DFT results

compound & symmetry & system & method & remark & result & experiment \\
\hline
Cs$_2$RbSn$_3$I$_9$ & P$\bar{3}$m1, #164 & - & DFT (LDA) & - & volume 44.3 Å³/atom & - \\
LaB6 & Pm-3m & - & DFT-PBEsol & - & density of states N(E) averaged over approximately E$_F$ ± 0.2 eV 0.125 states/eV per atom & - \\
Li2Be2CTe & P4mm & - & PBE+D3(BJ) & - & volume 12.3 Å³/atom & - \\
shandite-type Pd$_3$Pb$_2$S$_2$ & - & - & DFT-PBEsol & - & density ρ 9.412 g cm⁻³; mean distance to the closest neighbouring atom 2.504 angstrom; lattice parameter along the a axis 5.951 angstrom; length of lattice vector c 13.77 angstrom; mean distance between the palladium site and the 2 closest atoms 2.338 angstrom & Pd3Pb2S2 (laflammeite, monoclinic): density = 9.41 g/cm³ (natural mineral, calculated from X-ray cell) \\
InLiO & P4/mmm, #123 & (001) in-plane biaxial strain of +1% & DFT-r2SCAN & - & volume 13.5 Å³/atom & - \\
GeGa$_2$Te$_4$ & - & nanosheet & HSEsol & doubtful: this k-mesh is coarse for a metal & workfunction 5.40 eV & - \\
Ta$_2$O$_5$ & Cm, #8 & +1.5% [100]/[010] shear strain & DFT-PBEsol & - & average electron effective mass 2.38 mₑ & - \\
SnZnO$_2$ & P4mm, #99 & - & rev-vdW-DF2 & - & calculated minimum direct band gap 1.878 eV & - \\
Pb$_2$HfTiO$_6$ & P4mm, #99 & - & MACE-MPA-0 (machine-learned potential) & - & single-crystal elastic constant C11 240.1 GPa; single-crystal elastic constant C12 75.12 GPa; single-crystal elastic constant C13 80.41 GPa; single-crystal elastic constant C33 104.3 GPa; single-crystal elastic constant C44 -125.6 GPa & - \\
LaScAl$_2$O$_6$ & Imm2, #44 & - & MACE-MPA-0 (machine-learned potential) & - & volume 10.5 Å³/atom & - \\
ordered W$_{0.5}$Mo$_{0.5}$O$_3$ & - & nanosheet & revTPSS & doubtful & electron affinity (EA) 6.95 eV & - \\
GaAl2N3 & Cmc21 & -0.8% biaxial strain in the (001) plane & WC & - & calculated minimum direct band gap 3.422 eV & GaAl2N3 (alloy, P63mc): band gap = 4.87 eV (film, optical transmittance and reflectance) \\
Sr$_2$ZrRuO$_6$ & P4/mmm, #123 & P = 4 GPa & DFT-PBE & - & volume 13.2 Å³/atom & - \\
Cd$_3$MnS$_4$ & Pmm2, #25 & - & r2SCAN+rVV10 & - & calculated band gap 1.52 eV & - \\
LiNbNCl & P$\bar{6}$m2, #187 & - & DFT-r2SCAN & - & density of states N(E) averaged over approximately E$_F$ ± 0.2 eV 0.474 states/eV per atom & - \\
cubic SrTiO$_3$ & - & (111) in-plane biaxial strain of -3% & PET-OMAD-S (machine-learned potential) & - & volume 11.3 Å³/atom & unstrained SrTiO3 (Pm-3m): volume = 11.85 Å³/atom (diffraction) \\
ScCu$_2$AlO$_4$ & P$\bar{3}$m1, #164 & - & SevenNet-l3i5 (machine-learned potential) & without LO-TO splitting & top zone-centre optical mode 747 1/cm & - \\
Zn5HgSe2Te4 & P3m1 & - & Stillinger-Weber (force field) & - & volume 27.2 Å³/atom & - \\
MoSn$_3$S$_8$ & R$\bar{3}$m, #166 & - & DFT-PBE & - & enthalpy of formation -0.38 eV/atom & - \\
KCd$_4$P$_3$ & R$\bar{3}$m, #166 & (0001) in-plane biaxial strain of +1.5% & PBEsol+D3(BJ) & - & strain energy 3.839 meV per atom; average in-plane normal stress (+ tensile, − compressive) 1.713 GPa & - \\
Ga2AlAs3 & Imm2 & +0.8% biaxial strain in the (001) plane & GFN1-xTB (tight binding) & - & strain energy 0.741 meV per atom; average in-plane normal stress (+ tensile, − compressive) 0.627 GPa & - \\
YCl$_3$ & - & nanosheet & DFT-PBEsol & - & average in-plane Young's modulus of the sheet 10.38 N/m & - \\
ScVAlC & P$\bar{6}$m2, #187 & - & DFT-PBEsol & - & lattice parameter along the a axis 3.033 angstrom; length of lattice vector c 13.96 angstrom; density ρ 4.028 g cm⁻³; mean distance to the closest neighbouring atom 2.289 angstrom; distance from vanadium to the closest atom in its first coordination shell 2.026 angstrom; longest V bond length in the first coordination shell 2.026 angstrom & - \\
Ga$_3$Al$_3$As$_5$Sb & P3m1, #156 & - & DFT-r2SCAN & - & lowest optical-branch frequency at the BZ center (negative for an imaginary mode) 39.25 1/cm & - \\